Task: estimate the HSE06@PBE result for the (10-10) surface of wurtzite AlN in P63mc (10.8 Å film).
Answer: E$_{vac}$ − E$_{VBM}$ 6.55 eV
Experimentally, AlN (P63mc) has an ionisation energy of 9.5 eV (air-exposed epitaxial film, unchanged after sputter and anneal, synchrotron ARUPS).

Task: estimate the LDA result for the (0001) surface plane of corundum-type diindium trioxide in R$\bar{3}$c, no. 167 (thickness t = 4.8 Å).
Answer: E$_{vac}$ − E$_{CBM}$ 4.63 eV
When In2O3 (Ia-3) is measured, the electron affinity is 4.5 eV.

Task: estimate the HSE06@PBE result for the (010) surface plane of KAgO$_{2}$ in P2$_{1}$/c, no. 14 (thickness t = 7.4 Å).
Answer: E$_{vac}$ − E$_{CBM}$ 3.73 eV

Q: What does LDA give for the (11$\bar{2}$0) surface plane of MoN (molybdenum mononitride) in P6$_{3}$/mmc, no. 194 (thickness t = 7.1 Å)?
A: The average DOS within approximately ±0.2 eV of the Fermi level is 0.606 states/eV per atom.

Q: What does PBE+D3(BJ) give for a two-dimensional crystal of orthorhombic plumbous oxide (4-layer)?
A: The cleaving energy is 0.42 J/m2.

Task: estimate the r²SCAN result for Sn$_{2}$FeTaO$_{6}$ in Fm$\bar{3}$m, no. 225 (remark: not the ground state).
Answer: magnetic moment 0.50 μ_B/atom

Q: What does PET-MAD-S 1.6 (machine-learned potential) give for the (11$\bar{2}$0) surface plane of wurtzite magnesium telluride (thickness t = 6.8 Å)?
A: The γ$_{surf}$ is 0.37 J/m2.

Q: What does PBE give for Be$_{5}$ZnO$_{6}$ in Cm, no. 8?
A: The atomic volume is 7.8 Å3/atom.

Q: What does PBE give for the (110) surface plane of L10 NiPd (thickness t = 9.4 Å) (remark: doubtful: it includes the strain energy of another functional's geometry)?
A: The γ$_{surf}$ is 1.68 J/m2.

Task: estimate the r2SCAN+rVV10 result for the (001) surface plane of RuRhO$_{4}$ in P2$_{1}$/c, no. 14 (thickness t = 10.3 Å) (remark: doubtful: it includes the strain energy of another functional's geometry).
Answer: γ$_{surf}$ 1.85 J/m2

Q: What does PBE+D3 give for the point defect Ga$_\text{Si}$ in HgSiN$_{2}$ in R3m, no. 160 (sublattice concentration 1/7) (remark: doubtful: the average over energy may be far from the value at the Fermi level itself, and can even change the other way)?
A: The average DOS within approximately ±0.4 eV of the Fermi level is 0.193 states/eV per atom.

Task: estimate the EAM (force field) result for Pb (elemental lead) in Im$\bar{3}$m, no. 229.
Answer: atomic volume 31.1 Å3/atom
When Pb (Fm-3m) is measured, the volume is 30.32 Å³/atom (diffraction).